Computed values

intermetallic FePd2Ga (P4/mmm) | PBEsol | E_f -0.29 eV per atom
intermetallic MnFe5PtCo (Amm2) | PBEsol | unit cell dimension a 2.834 Å | unit-cell parameter b 8.178 Å | unit cell dimension c 8.155 Å | ρ 10.34 g cm⁻³ | nearest-neighbor distance averaged over all atoms 2.439 Å | minimum first-shell distance around Mn 2.418 Å
C10H4Bi2S2 (P21/c) | rVV10 | cell volume per atom 14.4 Å3/atom
Cr2OSBr2 (Pmmn), 1.5 GPa | PBE0 | magnetic moment 1.00 μB/atom
intermetallic CrRu5 (Cmmm) | PBEsol | average DOS within approximately ±0.2 eV of the Fermi level 1.197 states/eV per atom
VMoS2Se2 (R3m), -1.6% biaxial strain parallel to (0001) | rev-vdW-DF2 | average DOS within approximately ±0.2 eV of the Fermi level 0.295 states/eV per atom | spin polarization near EF -25.84 % | highest spin moment of any atom 0.690 μ_B | strain energy 6.727 meV atom⁻¹ | direction-averaged in-plane stress σip (positive for tension) -3.604 GPa
1T-hafnium(IV) selenide, +4.5% strain applied along the [1-100] axis | HLE17 | theoretical band gap Eg 0.87 eV; vs experimental value: unstrained HfSe2 (P-3m1): band gap 1.1 eV
neptunium phosphide (NpP) (Pm-3m) | PBEsol | average DOS within approximately ±0.2 eV of the Fermi level 1.965 states/eV per atom | mean Fermi velocity ⟨vF⟩ 1.701 10⁵ m/s | spin polarization near EF 84.40 % | polycrystalline shear modulus in the Voigt-Reuss-Hill approximation 29.81 GPa | Young's modulus E in the Hill approximation 82.56 GPa | highest spin moment of any atom 3.663 μ_B; vs experimental value: NpP (NaCl type, Fm-3m): ordered moment 1.8 μB (for Np, smaller of two moments in 3+3- structure)
intermetallic Cr4Mo3 (C2/m) | r2SCAN | unit cell dimension a 8.948 Å | unit-cell parameter b 4.208 Å | unit cell dimension c 4.964 Å | ρ 8.860 g cm⁻³ | nearest-neighbor distance averaged over all atoms 2.552 Å | angle β between the conventional lattice vectors a and c 96.02 degrees
intermetallic Zr6NiBi2 (P-62m) | PET-OMat-S (machine-learned potential) | E_f -0.36 eV per atom
Sn3SiS4Se4 (P2/m), +1.5% biaxial strain in the (100) plane | HSE06+D3 | cell volume per atom 24.6 Å3/atom
La4Li4SiGe3 (C2), keeping the La4Zn4SiGe3 lattice | PBEsol | B0 59 GPa
ordered Ge0.25Sn0.75O2 (P2/m) | LDA | effective mass of electrons 0.18 m_e
Au2InGaS4 (P2221) | MGGAC | theoretical band gap Eg 0.50 eV
Sb2STe2 (P2/m), +1% strain applied along the [010] axis | LDA (remark: doubtful: the gap is so narrow that the bands may be crossed or inverted) | theoretical minimum direct band gap 0.225 eV
MgS (P63mc), started as P63mc | r2SCAN | cell volume per atom 22.7 Å3/atom; vs experimental value: MgS (Fm-3m): volume 17.61 Å³/atom (diffraction)
Hf4Se7Te (P3m1) | N12 (remark: doubtful: it includes the strain energy of another functional's geometry) | E_f -1.18 eV per atom
C2Cl4N3P (Cmcm), 0.5 GPa | LDA | effective mass of electrons 3.37 m_e
Sr4Ir4Ga2SiGe (I4mm) | optB88-vdW (remark: doubtful: it includes the strain energy of another functional's geometry) | E_f -0.66 eV per atom
Bi3Se3O (P63/m) | SevenNet-0 (machine-learned potential) | lowest ω_opt(Γ) (< 0 if imaginary) -27.90 cm^-1
SrHgGeSe4 (Ama2) | r2SCAN | E_f -0.91 eV per atom
BaB2O3F2 (P31m) | HSE06+BSE | binding energy of the first direct exciton 1.131 eV | refractive index at λ = 589 nm from the Bethe–Salpeter equation 1.742
calcium indium nickel oxide CaInNiO4 (P212121) | r2SCAN | theoretical E_CBM − E_VBM over the mesh k-points only (may exceed the true Eg, taken as 0 if below 0.1 eV) 1.47 eV
Zn2SnPbAs2Sb2 (Ama2) | r2SCAN | ρ 6.083 g cm⁻³ | nearest-neighbor distance averaged over all atoms 2.570 Å | unit cell dimension a 8.646 Å | unit-cell parameter b 8.687 Å | unit cell dimension c 12.36 Å
Cu4SnSiS6 (Cm) | r2SCAN | unit cell dimension a 6.495 Å | unit-cell parameter b 11.23 Å | unit cell dimension c 6.496 Å | ρ 4.389 g cm⁻³ | nearest-neighbor distance averaged over all atoms 2.228 Å | angle β between the conventional lattice vectors a and c 108.6 degrees
magnesium aluminum sulfide Mg3Al2S6 (R3) | HSE06 | B0 43 GPa
niobium titanium nitride Nb3TiN3 (Immm) | SevenNet-l3i5 (machine-learned potential) | polycrystalline shear modulus in the Voigt-Reuss-Hill approximation 114.4 GPa | Young's modulus E in the Hill approximation 298.6 GPa | polycrystalline Poisson's ratio ν (Hill average) 0.305 | longitudinal sound speed in the polycrystalline material 7.429 km s⁻¹ | polycrystalline shear wave velocity 3.937 km s⁻¹ | θD from the mean sound velocity 574.7 K
Pt5PdS12 (C2/m), -0.8% uniaxial strain along [100] | HSE06+D3(BJ) | theoretical minimum direct band gap 1.379 eV
Ni7Mg (Fm-3m), -0.5% biaxial strain in the (001) plane | EAM (force field) | strain energy 0.215 meV atom⁻¹ | direction-averaged in-plane stress σip (positive for tension) -0.557 GPa
lead lanthanum bismuth oxide Pb2LaBiO6 (C2/m), keeping the Ba2LaBiO6 lattice | r2SCAN | polycrystalline shear modulus in the Voigt-Reuss-Hill approximation 26.28 GPa | Young's modulus E in the Hill approximation 69.67 GPa | polycrystalline Poisson's ratio ν (Hill average) 0.326 | longitudinal sound speed in the polycrystalline material 3.488 km s⁻¹ | polycrystalline shear wave velocity 1.774 km s⁻¹
zinc diphosphide (ZnP2) (Pna21), 10 GPa | M05-2X | theoretical minimum direct band gap 4.585 eV; vs experimental value: ZnP2 (P43212) at ambient pressure: smallest direct gap 2.46 eV (at an unstated temperature)
manganese vanadium oxide MnVO4 (Pmc21) | r2SCAN | cell volume per atom 10.4 Å3/atom